Simulation summary

DFT-r2SCAN gives Mg2Zn4S3Se3 in P3m1 a cell parameter a of 3.961 Å and a lattice parameter c of 19.59 Å. DFT-PBE predicts that a (001) film of MgTe (about 12 Å thick, with Se for the outermost Te) has a computed bandgap of 1.05 eV. DFT-PBEsol gives the (100) surface of NaTaO3 in Cmcm (3.6 Å film) a conduction band minimum below the vacuum level of 3.52 eV. r2SCANh gives the point defect P_N (next to 3 Al and 1 Sc) in trigonal Al1 N2 Sc1 in P3m1, trigonal (1 in 18) a computed largest gap near EF of 3.675 eV and a computed electronic gap between occupied and empty levels of 3.675 eV. HSE06@PBE predicts that the ferroelectric LiNbO₃(11-20) surface in R3c, rhombohedral (7.7 Å film) has a computed bandgap of 4.77 eV. In the lab, bulk LiNbO3 (R3c) shows a band gap of 4.0 eV (approximate value). DFT-PBE predicts that the (0001) surface of hcp Ag in P63/mmc (9.7 Å film) has a density of states within about 0.2 eV of the Fermi energy of 0.309 states/eV per atom. DFT-PBEsol gives monoclinic Co1 Ni1 Pd1 Pt1 in Pm, monoclinic a density of states within about 0.4 eV of the Fermi energy of 1.325 states/eV per atom, a spin polarization around the Fermi energy of -54.88 %, a largest atomic spin magnetic moment of 1.895 Bohr magnetons and an excess enthalpy over a mechanical mixture of Cmmm CoPt₂Ni and Cmmm CoPd₂Ni of -9.089 meV per atom. PBE+D3(BJ) predicts that a freestanding sheet of trigonal Hf1 Se1 Te1 in P3m1, trigonal (4 layers) has a cleaving energy of 0.48 J m⁻². DFT (LDA) gives a neutral Ge-on-Ti antisite (next to 4 Ge, 1 S and 4 Se) in Ti2Ge2SeS in P4mm (24-atom cell) a computed electronic gap between occupied and empty levels of 0.000 eV. DFT-PBEsol gives trigonal C3 Ti2 Zr1 in P-3m1, trigonal a density of states within about 0.4 eV of the Fermi energy of 0.164 states/eV per atom. PBE+D3 predicts that the trigonal Hg1 O2 Zn1(11-20) surface in P3m1, trigonal (5.0 Å film) (remark: doubtful: it includes the strain energy of another functional's geometry) has a surface energy γ of 0.94 J m⁻². DFT-r2SCAN gives a (10-10) thin film of As1 K1 Sn1 (about 7 Å thick, with Sb for the outermost As) an ionization potential of 3.46 eV. DFT-PBEsol predicts that orthorhombic O8 Ti1 V3 in Immm, orthorhombic (remark: doubtful: it includes the strain energy of another functional's geometry) has a formation energy per atom of -2.68 eV per atom. rev-vdW-DF2 predicts that a freestanding sheet of trigonal Ge2 S5 Sc2 in P-3m1, trigonal (2 layers) has a cleaving energy of 0.29 J m⁻². DFT-PBE predicts that CrB-type NiB has an atomic volume of 8.1 Å³ per atom. When it is measured, the volume is 8.02 Å³/atom (diffraction). DFT-r2SCAN gives orthorhombic B6 Mg3 Ni18 Pt2 in Fmm2, orthorhombic (middle pair) a pair interaction energy (negative = attractive) of -0.082 eV.